PET-OMat-S (machine-learned potential) predicts that Au₃AlGa₂Se₆ (No. 12) has an E_form of -0.36 eV atom⁻¹. GGA-PBEsol predicts that TiTa2W3 (Amm2) has an E_form of -0.05 eV atom⁻¹. LDA gives ilmenite-type MgGeO₃ (No. 148) an average volume per atom of 9.5 Å³ per atom. Measurements on MgGeO3 (R-3) find a volume of 9.67 Å³/atom (diffraction). SevenNet-l3i5 (machine-learned potential) predicts that Sc₂ZrPt₃ (No. 71) has a G_Hill of 28.61 GPa, a Hill Young's modulus E_H of 80.54 GPa, a Voigt-Reuss-Hill Poisson ratio ν_VRH of 0.408, a longitudinal sound speed in the polycrystalline material of 4.085 km s⁻¹, an aggregate shear-wave velocity V_S of 1.612 km s⁻¹ and a Debye temperature from elastic constants of 202.9 K. PBEsol+SOC predicts that Mn₃SnGe₂ (No. 191) has a magnetic moment per atom of 0.98 Bohr magnetons per atom. PET-MAD-S 1.6 (machine-learned potential) predicts that AgAu₅Zn₂ (No. 139) (remark: without LO-TO splitting) has a maximum zone-center phonon frequency (no LO-TO splitting) of 175 cm⁻¹. r²SCAN predicts that YAgSi (P-62m) has an E_form of -0.65 eV atom⁻¹. GGA-PBEsol gives LuNi₄Sn (No. 65) a ρ_calc of 10.12 g/cm^3, a mean nearest-neighbour distance of 2.498 Å, a lattice constant a of 4.923 Å, a length of lattice vector b of 8.697 Å, a c of 4.052 Å and a ⟨d⟩ from the Lu site to its 18 NNs of 3.096 Å. r2SCAN+rVV10 gives Cs2V2Br5Cl (Amm2) (remark: not the ground state) an E_form of -1.87 eV atom⁻¹. r²SCAN predicts that MgCu₆In (No. 187) has an average DOS within approximately ±0.2 eV of the Fermi level of 0.308 states/eV per atom. GGA-PBEsol predicts that Ti₂TaMo₃ (No. 65) (+2% axial strain in the [100] direction) has an average volume per atom of 15.7 Å³ per atom. SevenNet-0 (machine-learned potential) predicts that BaCaCO₃F₂ (No. 194) (remark: without LO-TO splitting) has a maximum zone-center phonon frequency (no LO-TO splitting) of 1401 cm⁻¹. GGA-PBEsol gives MnHfBr₆ (No. 148) (remark: doubtful) an average electron effective mass of 1.90 m_e. HSE06 gives Pt₂B (No. 194) ((0001) plane strained biaxially by +0.75%) a calculated bandgap of 0.00 eV. GGA-PBEsol predicts that Cu3NiAl8 (Pm-3m) (on the lattice of NiPt3Al8) has a lowest ω_opt(Γ) (< 0 if imaginary) of 146.3 cm⁻¹. r²SCAN predicts that Mg₂Si (No. 225) (6 GPa) has a lowest ω_opt(Γ) (< 0 if imaginary) of 295.8 cm⁻¹. SevenNet-0 (machine-learned potential) gives FeCr₂S₄ (No. 12) (remark: without LO-TO splitting) a maximum zone-center phonon frequency (no LO-TO splitting) of 405 cm⁻¹. Measurements on FeCr2S4 (cubic spinel, Fd-3m) find a highest zone-centre phonon of 380 cm⁻¹ (single crystal, FIR reflectivity). r²SCAN gives Cu₂GaAlO₄ (No. 164) (remark: without LO-TO splitting) a maximum zone-center phonon frequency (no LO-TO splitting) of 794 cm⁻¹. GGA-PBEsol predicts that Cs₂Al₂Se₃S (No. 6) has an incompressibility of 13 GPa. GGA-PBEsol predicts that PtPdNi₂Si₂ (No. 99) has a ρ_0λ within the basal plane of 24.65 10⁻¹⁶ Ω m², an out-of-plane (c-axis) ρλ product of 34.04 10⁻¹⁶ Ω m², a Voigt-Reuss-Hill Poisson ratio ν_VRH of 0.349, a longitudinal sound speed in the polycrystalline material of 5.528 km s⁻¹, an aggregate shear-wave velocity V_S of 2.665 km s⁻¹ and a Debye temperature from elastic constants of 384.6 K. HSEsol gives Ni₄Au (No. 166) (remark: doubtful: the cell isn't fully relaxed) an average DOS within approximately ±0.2 eV of the Fermi level of 0.449 states/eV per atom, a spin polarization near E_F of -53.73 % and a maximum spin magnetic moment on a single atom of 1.012 μB. r²SCAN predicts that Ge2Si (P-3m1) (-0.75% biaxial strain in the (0001) plane) has a perpendicular strain ε_⊥ along the (0001) normal of 0.256 %. r²SCAN predicts that Sr₂ZnCd₃Pb₂Si₂ (No. 5) has a ⟨d⟩ from the Pb site to its 5 NNs of 2.967 Å. BLYP gives Sc₆Ga₂C (No. 225) (remark: doubtful: the average over energy may be far from the value at the Fermi level itself, and can even change the other way) an average DOS within approximately ±0.2 eV of the Fermi level of 0.809 states/eV per atom.